## NbW2 (I4/mmm, No. 139)
SevenNet-0 (machine-learned potential) results
volume: 16.8 Å³/atom

## TiS2 (P-3m1), +1.2% biaxial strain in the (0001) plane
GFN1-xTB (tight binding) results
remark: doubtful: it relaxed to a cell whose proportions differ from the given one's by over 8%
volume: 17.6 Å³/atom
experimental value: unstrained TiS2 (P-3m1): volume = 18.96 Å³/atom (diffraction)

## MgMn6Sn6 (P6/mmm, No. 191), magnetic moments reversed on every other (0001) plane
r2SCAN meta-GGA results
volume: 18.7 Å³/atom

## D022 niobium trialuminide (I4/mmm, No. 139), uniaxially strained by +3.6% along [001]
DFT (PBEsol) results
volume: 16.1 Å³/atom